DFT-HSE06 gives barium triselenide (Pc) a calculated band gap of 1.5 eV. Measurements on BaSe3 (P-421m) find a band gap of 1.6 eV (powder, optical absorption edge).

DFT-HSE06 gives CrH6Li3 (R-3c) a calculated band gap of 4.0 eV.

DFT-r2SCAN predicts that Ta3Ti (Fm-3m) has a calculated band gap of 0.0 eV.

DFT-HSE06 predicts that HPbSe (P2_1/c) has a calculated band gap of 1.8 eV.